## Ba2 O6 Sb1 Ta1 (P4/mmm, tetragonal)
MACE-MPA-0 (machine-learned potential) results
arithmetic mean of the Voigt and Reuss shear moduli: 54.37 GPa
polycrystalline Young's modulus (Hill): 140.2 GPa
elastic stiffness coefficient c11: 220.2 GPa
elastic stiffness coefficient c12: 62.06 GPa
elastic stiffness coefficient c13: 67.96 GPa
elastic stiffness coefficient c33: 167.4 GPa

## wurtzite CdSe (P63mc)
r²SCAN results
arithmetic mean of the Voigt and Reuss shear moduli: 14.85 GPa
polycrystalline Young's modulus (Hill): 40.68 GPa
elastic stiffness coefficient c11: 72.79 GPa
elastic stiffness coefficient c12: 44.67 GPa
elastic stiffness coefficient c13: 37.61 GPa
experiment: shear modulus 15.3 GPa, Young's modulus 50 GPa, C11 74.1 GPa, C12 46.1 GPa (wurtzite), C13 39.26 GPa (wurtzite, single crystal, 298 K, adiabatic)

## Fe1 Ni6 Pd1 (P4/mmm, tetragonal)
EAM (force field) results
arithmetic mean of the Voigt and Reuss shear moduli: 66.23 GPa
polycrystalline Young's modulus (Hill): 174.4 GPa
elastic stiffness coefficient c11: 209.4 GPa
elastic stiffness coefficient c12: 133.8 GPa
elastic stiffness coefficient c13: 136.5 GPa
elastic stiffness coefficient c33: 196.0 GPa

## Ta2NbSi6 (C222)
MACE-MPA-0 (machine-learned potential) results
arithmetic mean of the Voigt and Reuss shear moduli: 154.3 GPa
polycrystalline Young's modulus (Hill): 383.1 GPa
polycrystalline Poisson's ratio ν (Hill average): 0.241
speed of sound (longitudinal, polycrystalline): 7.557 km s⁻¹
isotropic aggregate VS: 4.415 km s⁻¹
θD from elastic constants: 597.5 K

## Al (Fm-3m), started as fcc
EAM (force field) results
arithmetic mean of the Voigt and Reuss shear moduli: 29.43 GPa
polycrystalline Young's modulus (Hill): 78.43 GPa
elastic stiffness coefficient c11: 112.7 GPa
elastic stiffness coefficient c12: 60.75 GPa
elastic stiffness coefficient c44: 32.00 GPa
experiment: shear modulus 26 GPa (fcc), Young's modulus 69 GPa (wire), C11 108 GPa (fcc, single crystal, 298 K), C12 62.6 GPa (single crystal, 293 K, ultrasonic), C44 28.21 GPa (cubic, single crystal)

## Al1 N2 Y1 (P4/mmm, tetragonal)
rSCAN results
arithmetic mean of the Voigt and Reuss shear moduli: 144.7 GPa
polycrystalline Young's modulus (Hill): 346.3 GPa
elastic stiffness coefficient c11: 387.7 GPa
elastic stiffness coefficient c12: 68.25 GPa
elastic stiffness coefficient c13: 107.8 GPa

## Al1 Cu3 In2 O6 (C2/m, monoclinic)
SevenNet-0 (machine-learned potential) results
arithmetic mean of the Voigt and Reuss shear moduli: 36.53 GPa
polycrystalline Young's modulus (Hill): 100.5 GPa
polycrystalline Poisson's ratio ν (Hill average): 0.376
speed of sound (longitudinal, polycrystalline): 5.629 km s⁻¹
isotropic aggregate VS: 2.506 km s⁻¹
θD from elastic constants: 358.7 K

## Al2 S1 Se1 (P-6m2, hexagonal)
PET-OMat-S+D3(BJ) (machine-learned potential) results
arithmetic mean of the Voigt and Reuss shear moduli: 18.36 GPa
polycrystalline Young's modulus (Hill): 46.20 GPa
elastic stiffness coefficient c11: 97.44 GPa
elastic stiffness coefficient c12: 30.19 GPa
elastic stiffness coefficient c13: 11.25 GPa
elastic stiffness coefficient c33: 33.04 GPa

## Cd2 S1 Se1 (P3m1, trigonal)
GGA-PBEsol results
arithmetic mean of the Voigt and Reuss shear moduli: 15.93 GPa
polycrystalline Young's modulus (Hill): 43.68 GPa
elastic stiffness coefficient c11: 78.96 GPa
elastic stiffness coefficient c12: 48.09 GPa
elastic stiffness coefficient c13: 41.22 GPa

## Hf1 Ir2 Ni1 Si4 (Pm, monoclinic)
PET-OMat-S (machine-learned potential) results
arithmetic mean of the Voigt and Reuss shear moduli: 38.91 GPa
polycrystalline Young's modulus (Hill): 108.2 GPa
polycrystalline Poisson's ratio ν (Hill average): 0.391
speed of sound (longitudinal, polycrystalline): 4.645 km s⁻¹
isotropic aggregate VS: 1.969 km s⁻¹
θD from elastic constants: 267.6 K

## Ag1 In1 S4 Zn2 (I-42m, tetragonal)
SevenNet-0 (machine-learned potential) results
arithmetic mean of the Voigt and Reuss shear moduli: 20.53 GPa
polycrystalline Young's modulus (Hill): 55.25 GPa
elastic stiffness coefficient c11: 74.88 GPa
elastic stiffness coefficient c12: 50.29 GPa
elastic stiffness coefficient c13: 51.54 GPa
elastic stiffness coefficient c33: 81.93 GPa

## In2NAs (P-4m2)
PET-MAD-S 1.6 (machine-learned potential) results
arithmetic mean of the Voigt and Reuss shear moduli: 32.77 GPa
polycrystalline Young's modulus (Hill): 87.28 GPa
elastic stiffness coefficient c11: 146.3 GPa
elastic stiffness coefficient c12: 44.82 GPa
elastic stiffness coefficient c13: 70.85 GPa
elastic stiffness coefficient c33: 113.0 GPa

## ScGa3O6 (R3)
SevenNet-l3i5 (machine-learned potential) results
arithmetic mean of the Voigt and Reuss shear moduli: 73.39 GPa
polycrystalline Young's modulus (Hill): 194.2 GPa
elastic stiffness coefficient c11: 315.1 GPa
elastic stiffness coefficient c12: 156.7 GPa
elastic stiffness coefficient c13: 110.3 GPa
elastic stiffness coefficient c33: 272.4 GPa

## Ba2 O6 Sn1 Zr1 (P4/mmm, tetragonal)
rigid-ion Morse (force field) results
arithmetic mean of the Voigt and Reuss shear moduli: 97.83 GPa
polycrystalline Young's modulus (Hill): 245.3 GPa
elastic stiffness coefficient c11: 293.0 GPa
elastic stiffness coefficient c12: 112.7 GPa
elastic stiffness coefficient c13: 89.97 GPa
elastic stiffness coefficient c33: 324.4 GPa

## Cd4 S2 Se1 Te1 (Amm2, orthorhombic)
SevenNet-0 (machine-learned potential) results
arithmetic mean of the Voigt and Reuss shear moduli: 12.63 GPa
polycrystalline Young's modulus (Hill): 34.48 GPa
maximum zone-centre phonon frequency ω_max of the modelled cell: 235.5 cm⁻¹
energy measured from that of the Pm ordering with an unlike-pair fraction of 46%: 9.731 meV/atom
polycrystalline Poisson's ratio ν (Hill average): 0.365
speed of sound (longitudinal, polycrystalline): 3.428 km s⁻¹

## Cd1 O8 Rh4 Zn1 (F-43m, cubic)
MACE-MPA-0 (machine-learned potential) results
arithmetic mean of the Voigt and Reuss shear moduli: 41.84 GPa
polycrystalline Young's modulus (Hill): 115.6 GPa
elastic stiffness coefficient c11: 203.2 GPa
elastic stiffness coefficient c12: 141.8 GPa
elastic stiffness coefficient c44: 51.51 GPa